Computed values

| Compound | Symmetry | System | Theory | Remark | Result | experiment |
|---|---|---|---|---|---|---|
| CdPbSe₂ | R3m, No. 160 | - | HSE06 | - | computed widest DOS gap near the Fermi level EF 1.696 eV; computed HOMO-LUMO gap 1.696 eV | - |
| F₆InTiTl | Cm, No. 8 | - | HSE06 | - | computed widest DOS gap near the Fermi level EF 3.543 eV; computed HOMO-LUMO gap 3.543 eV | - |
| MgGaAlO4 | C2/m | neutral Ga vacancy, 42-atom cell | HSE06 | - | computed widest DOS gap near the Fermi level EF 3.953 eV; computed HOMO-LUMO gap 0.533 eV; cell spin magnetic moment 3 Bohr magnetons; maximum site-projected spin moment 0.654 Bohr magnetons | - |
| GeSi7 | Pmn21 | - | r2SCANh | - | computed widest DOS gap near the Fermi level EF 1.188 eV; computed HOMO-LUMO gap 1.188 eV | - |
| orthorhombic CaTiO3 | Pnma | - | DSH | - | computed widest DOS gap near the Fermi level EF 4.984 eV; computed HOMO-LUMO gap 4.984 eV | band gap = 3.4 eV (single crystal) |
| SnTiO3 | P-1 | Bi substituting for Sn, 1 in 6 | DD-RSH-CAM | doubtful | computed widest DOS gap near the Fermi level EF 3.193 eV; computed HOMO-LUMO gap 3.193 eV | undoped SnTiO3 (R-3): band gap = 1.82 eV (powder, diffuse reflectance) |
| InK₃P₂ | Ibam, No. 72 | - | LDA | - | computed widest DOS gap near the Fermi level EF 0.862 eV; computed HOMO-LUMO gap 0.862 eV | - |
| CuGaCl2I2 | P1 | - | CAM-B3LYP | - | computed widest DOS gap near the Fermi level EF 6.463 eV; computed HOMO-LUMO gap 6.463 eV | - |
| Al₂NbO₈Ta | Cm, No. 8 | - | GW (G₀W₀@r2SCAN) | - | computed widest DOS gap near the Fermi level EF 5.977 eV; computed HOMO-LUMO gap 5.977 eV | - |
| Ge₂NbO₈Y | I4̄m2, No. 119 | Ge-site Si (site 1 of 2), 1 of 8 replaced | PBEsol | - | computed widest DOS gap near the Fermi level EF 2.954 eV; computed HOMO-LUMO gap 2.954 eV | - |
| stannite Cu₂SiTe₄Zn | - | Cu-site Ga, 1 of 8 replaced | r²SCAN | - | computed widest DOS gap near the Fermi level EF 0.308 eV; computed HOMO-LUMO gap 0.000 eV | undoped Cu2SiTe4Zn (stannite, I-42m): band gap = 1.47 eV (300 K, direct) |
| tetragonal rutile O₂Sn | - | Sn-site Be, 1 of 16 replaced | r²SCAN | doubtful: two programs disagree under PBEsol | computed widest DOS gap near the Fermi level EF 1.363 eV | undoped O2Sn (rutile, P42/mnm): band gap = 3.6 eV (direct, low temperature) |